Calculated properties

Formula; Space group; Case; Method; Remark; Result; experimental value
Be4Si11H21; P-1; -; hybrid DFT (HSE06); -; calculated lowest direct bandgap 3.43 eV; -
orthorhombic Ge₃AsP₃; Pnma; (010) facet; DFT (r2SCAN); -; surface formation energy 0.62 J/m²; -
orthorhombic PbZnO₂; Ima2; -; hybrid DFT (HSE06); -; net magnetization 0.00 μ_B/atom; -
orthorhombic CaDy₂Ta₂WN₆; C222₁; (001) facet; DFT (r2SCAN); may be polar; surface formation energy 2.17 J/m²; -
hexagonal NaBC₅; P6̄m2; bands: hse06, direction: fastest, kelvin: 300, field: 100, length: 50; ensemble Monte Carlo (on r2SCAN's valleys corrected by HSE06); -; electron drift mobility in the field direction from Monte Carlo simulation 2700 cm²/Vs; -
monoclinic Al₂Nb₂O₇; C2/m; -; hybrid DFT (HSE06); -; "calculated lowest direct bandgap 0.72 eV; calculated electronic band gap E_g with SOC included 0.61 eV; volumetric mass density 4.72 g cm⁻³; energy above the convex hull of competing phases 101 meV atom⁻¹"; -
Rb2Sn2S3; I213; -; a model fitted to full electron-phonon transport (PBEsol, on bands fitted to HSE06's, with spin-orbit coupling); -; "p-type PF_max (averaged over directions, model fitted to full electron-phonon matrix elements) 2.7 μW/(cm K²); peak directionally averaged thermoelectric power factor for electrons, predicted by a model fit to full matrix elements 3.2 μW/(cm K²)"; -
rhombohedral Sc₂VMoC₄; R3̄m; -; DFT (r2SCAN); -; net magnetization 0.00 μ_B/atom; -
orthorhombic ErNiZnSi₂; Cmmm; (151) facet, treated as non-magnetic; DFT (r2SCAN); -; surface formation energy 1.26 J/m²; -
triclinic Fe₃WO₆; P1; double counting: following, bands: pbesol, kelvin: 600, wavelength: 633; PBEsol+DMFT at 600 K with no U on the anions; -; "energy gap of the paramagnetic state in the DFT+DMFT calculation of optical properties 1.3 eV; DMFT-calculated reflectivity R at λ = 633 nm 19 %; α(633 nm) from DMFT 6.8 per μm; photon energy at which an insulator's DMFT absorption coefficient reaches 5 μm⁻¹ 1.6 eV; fraction of incident solar energy absorbed by the 200 nm insulating layer in DMFT 53 %"; -
Sc12C5S7; P-31m; (11-22) surface; DFT (r2SCAN); -; E_vac − E_F 3.36 eV; -
cubic K₂Zn₃Sn₂Sb₆; I4̄3m; temperature: 600, bands: hse06, carriers: holes, doping: 19; r2SCAN's bands fitted to HSE06's (with spin-orbit coupling); -; HSE06+SOC band gap of the bands used 0.79 eV; -
tetragonal GeSiC₂; P4̄m2; carriers: electrons; full matrix elements in PBEsol, on HSE06's bands; -; full-matrix-element electron mobility 1500 cm²/Vs; -
orthorhombic Cs₂Ni(O₂)₂; Immm; -; r2SCAN+U; -; E_f -0.91 eV/atom; -
orthorhombic cerium(III) vanadium(III) oxide (CeVO₃); Pnma; -; r2SCAN+U; the magnetic order is undecided; net magnetization 0.20 μ_B/atom; -
trigonal SrZnBiH; P3m1; (011̄2) facet; DFT (r2SCAN); -; surface formation energy 0.59 J/m²; -
alpha-carbon tetrafluoride; C2/c; -; HSE06 with spin-orbit coupling; -; "valley splitting at the valence band maximum (HSE06) 0.000 meV; Rashba-like share of the spin pattern at the bottom of the conduction band (HSE06 hybrid functional) 0.00 %; Rashba-like share of the spin pattern at the top of the valence band (HSE06 hybrid functional) 0.00 %"; -
rhombohedral Li₂Hf₃N₄; R3̄m; -; DFT (r2SCAN); -; E_f -1.59 eV/atom; -
hexagonal In₄SeS₃; P6₃/mmc; -; hybrid DFT (HSE06); -; calculated band-gap energy 1.57 eV; -
tetragonal SrSnSb₂; I4̄2d; -; DFT (r2SCAN); -; E_f -0.47 eV/atom; -
Be3AlPSe3; Pmn21; -; hybrid DFT (HSE06); -; atomic volume 18.0 Å3/atom; -
HfTi2TaN4; P63/mmc; -; DFT (r2SCAN); the magnetic order is undecided; net magnetization 0.00 μ_B/atom; -
Ni3Sn; P63/mmc; (11-20) surface, no spin; DFT (r2SCAN); -; surface formation energy 1.75 J/m²; -
rhombohedral Pb₁₂Bi₂Se₁₅; R3̄m; -; hybrid DFT (HSE06); -; "electron complexity factor (HSE06) 1.8; HSE06 electron effective mass along the lightest direction 0.36 mₑ; largest principal electron effective mass (HSE06) 2.91 mₑ; min[E_CB2(k) − E_CB1(k)] for k near the CBM (HSE06) 0.05 eV; assured Fermi surface complexity factor for electrons from HSE06 1.8; assured conduction-band density of states effective mass at the HSE06 level 0.73 mₑ"; -
tetragonal Ta₂IrB₂; P4/mbm; (221) facet; DFT (r2SCAN); -; surface formation energy 3.02 J/m²; -
rhombohedral NaAg₃Cu₁₂O₈; R3̄m; -; r2SCAN+U; -; "volumetric mass density 6.01 g cm⁻³; energy above the convex hull of competing phases 69 meV atom⁻¹"; -
tetragonal Ni₁₇BeGe₆; P4/nmm; (101) facet, treated as non-magnetic; DFT (r2SCAN); -; E_vac − E_F 4.41 eV; -
tetragonal Ni₃Sb; I4/mmm; -; DFT (r2SCAN); -; atomic volume 12.6 Å3/atom; Ni3Sb (Pmmn): volume = 13.02 Å³/atom (diffraction)
CaMg2; Fd-3m; -; phonons alone in r2SCAN, at 300 K; -; electron mean free path λ at room temperature (r2SCAN) 16.0 nm; -
rhombohedral YAg₃Te₃; R3̄; bands: hse06, direction: fastest, kelvin: 300, field: 100, length: 50; ensemble Monte Carlo (on r2SCAN's valleys corrected by HSE06); -; "maximum of the electron velocity–field curve 0.32 10⁷ cm/s; electric field to reach 90% of the maximum electron drift velocity 9.2 kV/cm; electric field at peak electron drift velocity 15 kV/cm; electron velocity roll-off from the peak field E_p to 2E_p 21 %; electron drift velocity v_d at E = 100 kV/cm 0.24 10⁷ cm/s; electron ⟨E⟩ at 100 kV/cm 0.170 eV"; -
cubic BeIr₂Se₄; Fd3̄m; -; DFT (r2SCAN); -; "shear modulus G 52 GPa; tensile modulus 132 GPa"; -
SnGe3S4; R3; -; HSEsol; -; E_f -0.26 eV/atom; -